First-principles data

Compound; Space group; Case; Functional; Remark; Highest zone-center phonon frequency [cm-1]; measured
SnPtSr; P4/nmm; -; HSE06 hybrid DFT; without LO-TO splitting; 150; -
FeCoScGe2; I-4m2; under biaxial strain of -0.75% in the (001) plane; MACE-MPA-0 (machine-learned potential); without LO-TO splitting; 269; -
Al2La2O2Se3S; Pmc21; lattice fixed to that of La2Ga2O2Se3S; HSE06 hybrid DFT; without LO-TO splitting; 792; -
B1 PbS; -; -; DFT (PBEsol); without LO-TO splitting; 72; highest zone-centre phonon 65 cm⁻¹ (at 300 K)
HgCd4S4Se; R3m; -; PET-MAD-S 1.6 (machine-learned potential); without LO-TO splitting; 294; -
AuAgBa2O4; C2/m; -; HSE06 hybrid DFT; without LO-TO splitting; 575; -
HfSnO3; R3m; under biaxial strain of -3% in the (0001) plane; r2SCAN meta-GGA; without LO-TO splitting; 656; -
AgZnVSO3; P1; -; DFT (PBEsol); without LO-TO splitting; 854; -
Mn2InSn; P4/mmm; -; r2SCAN meta-GGA; "not the ground state; doubtful; without LO-TO splitting"; 169; -
Mg4Au; I4/mmm; -; DFT (PBEsol); without LO-TO splitting; 285; -
Sc2Se3; Pnma; +4.5% biaxial strain in the (001) plane, other dimensions held; DFT (PBEsol); without LO-TO splitting; 249; -
Hg2Cs; Imma; -; PET-OMat-S (machine-learned potential); "doubtful: it relaxed to a cell whose proportions differ from the given one's by over 8%; without LO-TO splitting"; 61; -
PdBaS2O6; C2/c; lattice fixed to that of BaPdSe2O6; DFT (PBEsol); without LO-TO splitting; 992; -
Rb3FrI4; Cmmm; -; PET-MAD-S 1.6 (machine-learned potential); without LO-TO splitting; 79; -
RhCaSi3; I4mm; -; DFT (PBEsol); without LO-TO splitting; 374; -
BiScSr2O6; R-3; -; LC-ωPBE; without LO-TO splitting; 782; -